Q: What does GGA-PBE give for HfTaC2 (R-3m) (+2.4% uniaxial strain along [1-100])?
A: The lattice constant c is 15.73 Å, the density is 13.29 g/cm³, the mean distance to the nearest neighbour is 2.265 Å, the shortest distance from Hf to its first shell of neighbours is 2.308 Å, the longest distance from Hf to its first shell of neighbours is 2.333 Å and the mean transverse strain is -0.500 %.
As measured, unstrained Ta0.5Hf0.5C (alloy, rock salt, Fm-3m) has a density of 13.6 g/cm³ (X-ray diffraction).

Q: What does GGA-PBEsol give for C1b NiMnSb (under an applied pressure of 20 GPa)?
A: The volume is 14.6 Å³ per atom.
As measured, NiMnSb (F-43m) at ambient pressure has a volume of 17.23 Å³/atom (diffraction).

Task: estimate the GGA-PBEsol result for tetragonal HfTlAlBi<sub>2</sub> (P-4m2, no. 115) ((100) biaxial strain, ε = -0.8%).
Answer: density of states within about 0.2 eV of the Fermi level 0.679 states/eV per atom, energy relative to the unstrained cell 0.761 meV/atom and mean in-plane stress, positive in tension -0.514 GPa

Q: What does rev-vdW-DF2 give for tetragonal Hf<sub>2</sub>Si<sub>2</sub>SeS (P4mm, no. 99) (+1.5% [001] uniaxial strain, lateral dimensions fixed)?
A: The energy relative to the unstrained cell is 1.594 meV/atom and the uniaxial stress, positive in tension is 1.964 GPa.

Task: estimate the GGA-PBE result for NiFe (Pm-3m).
Answer: density of states within about 0.2 eV of the Fermi level 1.596 states/eV per atom, mean Fermi velocity 2.449 10⁵ m/s, spin polarisation near the Fermi level -80.95 % and largest spin moment on one atom 2.836 μB
When Fe0.5Ni0.5 (alloy, Fm-3m) is measured, the ordered moment is 2.54 μB (single crystal, for Fe, 300 K, disordered, neutron scattering).

Q: What does SCAN give for tetragonal MnFeCo<sub>3</sub>Ni<sub>3</sub> (P-4m2, no. 115)?
A: The density of states within about 0.2 eV of the Fermi level is 0.682 states/eV per atom, the spin polarisation near the Fermi level is -56.62 % and the largest spin moment on one atom is 3.435 μB.

Task: estimate the GGA-PBE result for orthorhombic VCo<sub>2</sub>NiSi<sub>2</sub> (Pmc2<sub>1</sub>, no. 26) (under biaxial strain of +2.4% in the (001) plane, other dimensions fixed).
Answer: net moment 0.36 μB per atom

Task: estimate the GGA-PBE result for tetragonal Ba<sub>3</sub>Hf<sub>3</sub>Al<sub>2</sub>As<sub>2</sub> (P-4m2, no. 115).
Answer: volume 36.6 Å³ per atom

Q: What does PBE0@PBE give for zinc-blende GaP (F-43m)?
A: The calculated band gap is 2.92 eV.
Experimentally, it has a band gap of 2.26 eV (zinc blende, indirect).

Task: estimate the PET-OMAD-S (machine-learned potential) result for trigonal InGa<sub>3</sub>Al<sub>2</sub>N<sub>6</sub> (P3m1, no. 156).
Answer: lowest optical phonon at the zone centre (negative if imaginary) 62.85 cm⁻¹

Task: estimate the GGA-PBEsol result for tetragonal Pb<sub>2</sub>HfTiO<sub>6</sub> (P4/mmm, no. 123).
Answer: volume 12.9 Å³ per atom

Task: estimate the GGA-PBEsol result for MgZn4O5 (I-4) (+1% biaxial strain in the (001) plane).
Answer: hole mass (harmonic mean over directions) 0.551 m_e, energy relative to the unstrained cell 0.652 meV/atom and mean in-plane stress, positive in tension 0.928 GPa

Q: What does GGA-PBEsol give for monoclinic CdAuP<sub>3</sub> (C2/m, no. 12)?
A: The density of states at the Fermi level is 0.214 states/eV per atom.

Q: What does PET-OMat-S (machine-learned potential) give for BaCd2P2 (P-3m1) (on the lattice of BaCd2As2)?
A: The shear modulus (Hill average) is 24.28 GPa, the Young's modulus (Hill average) is 58.41 GPa, the elastic constant C11 is 63.93 GPa, the elastic constant C12 is 13.62 GPa, the elastic constant C13 is 17.59 GPa and the elastic constant C33 is 70.35 GPa.

Task: estimate the r²SCAN+rVV10 result for ScTi6W (P-6m2) (remark: doubtful: it includes the strain energy of another functional's geometry).
Answer: energy of formation 0.13 eV per atom

Q: What does GGA-PBEsol give for orthorhombic Ca<sub>3</sub>Mn<sub>2</sub>O<sub>7</sub> (Cmc2<sub>1</sub>, no. 36) ([001] axis strained uniaxially by -1.5%)?
A: The largest spin moment on one atom is 2.623 μB, the energy relative to the unstrained cell is 1.395 meV/atom and the uniaxial stress, positive in tension is -2.516 GPa.

Task: estimate the GGA-PBEsol result for thortveitite-type Zn<sub>2</sub>V<sub>2</sub>O<sub>7</sub> ((010) biaxial strain, ε = +3%).
Answer: lattice constant a 6.631 Å, lattice constant b 8.187 Å, lattice constant c 5.133 Å, density 4.237 g/cm³, mean distance to the nearest neighbour 1.769 Å and shortest distance from Zn to its first shell of neighbours 1.994 Å

Q: What does DFT-LDA give for Ce2ZrSe6 (P-3m1) (remark: without LO-TO splitting)?
A: The top optical phonon is 212 cm⁻¹.

Q: What does GGA-PBEsol give for rhombohedral TiSn<sub>3</sub>S<sub>8</sub> (R-3m, no. 166) ([11-20] axis strained uniaxially by +3%)?
A: The mean transverse strain is -0.728 %.

Q: What does MACE-MPA-0 (machine-learned potential) give for tetragonal Pb<sub>2</sub>RuTaO<sub>6</sub> (P4/mmm, no. 123)?
A: The energy of formation is -1.76 eV per atom.

Q: What does GGA-PBEsol give for InGa4P2Bi3 (R3m)?
A: The volume is 27.9 Å³ per atom.

Task: estimate the rev-vdW-DF2 result for GeSiC2 (P-6m2) (at 8 GPa).
Answer: volume 12.8 Å³ per atom

Q: What does PBE+D3(BJ) give for monoclinic SnSSe (P2<sub>1</sub>/m, no. 11) ((100) biaxial strain, ε = +0.8%)?
A: The energy relative to the unstrained cell is 1.141 meV/atom and the mean in-plane stress, positive in tension is 0.965 GPa.

Task: estimate the PBE0@PBE result for triclinic AsPF<sub>10</sub> (P-1, no. 2).
Answer: calculated smallest direct gap 7.317 eV